Q: What does GGA-PBEsol give for Zr3Ni4Si2Ge2 in Cm, No. 8?
A: The density of electronic states g(E) within roughly 0.4 eV on either side of the Fermi level is 0.426 states/eV per atom and the mixing enthalpy with respect to Immm Zr3Ni4Ge4 and Immm Zr3Ni4Si4 is 0.181 meV/atom.

Q: What does GGA-PBEsol give for the (100) surface plane of Pd3Cu7 in C2/m, No. 12 (6.4-Å-thick slab)?
A: The surface formation energy is 1.96 J/m2.

Task: estimate the r²SCAN result for a neutral V_In center (site 2 of 2) in ordered Cs0.5K0.5InI2 in P2/m, No. 10 (32 atoms/cell).
Answer: theoretical widest DOS gap near the Fermi level EF 2.368 eV and theoretical highest occupied to lowest unoccupied eigenvalue gap 0.000 eV

Q: What does r²SCAN give for a neutral V_C center (site 1 of 2) in Ti5C3P2 in R-3m, No. 166 (40 atoms/cell)?
A: The mean radial shift ⟨Δr⟩ of the defect's first neighbours (negative if inward) is 0.072 Å and the maximum host-atom displacement Δr_max is 0.074 Å.

Q: What does HSE12 give for the (11-20) surface plane of La2Au6Al in P-3m1, No. 164 (9.4-Å-thick slab)?
A: The WF is 4.08 eV.

Q: What does r2SCAN50 give for a Te_O center in rutile germanium(IV) oxide (1/32 substitution)?
A: The theoretical widest DOS gap near the Fermi level EF is 4.634 eV and the theoretical highest occupied to lowest unoccupied eigenvalue gap is 4.634 eV.
In the lab, undoped GeO2 (rutile, P42/mnm) shows a band gap of 4.68 eV (10 K, optical absorption).

Task: estimate the HSE result for the (110) surface plane of NbRhAl2 in P4/mmm, No. 123 (8.3-Å-thick slab).
Answer: density of electronic states g(E) within roughly 0.2 eV on either side of the Fermi level 0.462 states/eV per atom

Task: estimate the GGA-PBEsol result for a neutral Pd_W center in WPd2 in I4/mmm, No. 139 (27 atoms/cell).
Answer: density of electronic states g(E) within roughly 0.4 eV on either side of the Fermi level 0.740 states/eV per atom

Task: estimate the LDA result for a Pb_Sn center in Sr2Pt4Ga3Sn in P-4m2, No. 115 (1/4 substitution) (remark: doubtful: it includes the strain energy of another functional's geometry).
Answer: energy of substitution 0.95 eV

Q: What does r2SCAN+SOC give for the (001) surface plane of Au3Ag4Sn2 in C2/m, No. 12 (16.7-Å-thick slab) (remark: doubtful)?
A: The density of electronic states g(E) within roughly 0.2 eV on either side of the Fermi level is 0.302 states/eV per atom.

Task: estimate the PBEsol+D3 result for boron subphosphide in R-3m, No. 166.
Answer: theoretical energy gap 2.38 eV
In experiments on it, the band gap is 3.4 eV (rhombohedral, 298 K, indirect).

Q: What does GGA-PBEsol give for a Br_O center (5-fold site) in lanthanum iron oxide in Pnma, No. 62 (1/24 substitution) (remark: doubtful)?
A: The net spin magnetic moment per cell is 23.99 Bohr magnetons.

Task: estimate the HSE03 result for a Mg_Zn center in melilite-type distrontium zinc disilicate (1/4 substitution).
Answer: theoretical widest DOS gap near the Fermi level EF 5.648 eV and theoretical highest occupied to lowest unoccupied eigenvalue gap 5.648 eV

Task: estimate the PET-OMAD-S (machine-learned potential) result for a neutral V_Mo center (site 4 of 6) in ZrTaMo14 in Cmmm, No. 65 (32-atom simulation cell, with respect to the elemental phases).
Answer: E_form 3.04 eV

Task: estimate the vdW-DF3-opt2 result for the (010) surface of Y6Rh5Pd in Cmmm (14.4 Å film).
Answer: WF 3.71 eV

Task: estimate the BEEF-vdW result for the (100) surface plane of Ti4Co in I4/m, No. 87 (10.5-Å-thick slab) (remark: doubtful: it includes the strain energy of another functional's geometry).
Answer: surface formation energy 2.15 J/m2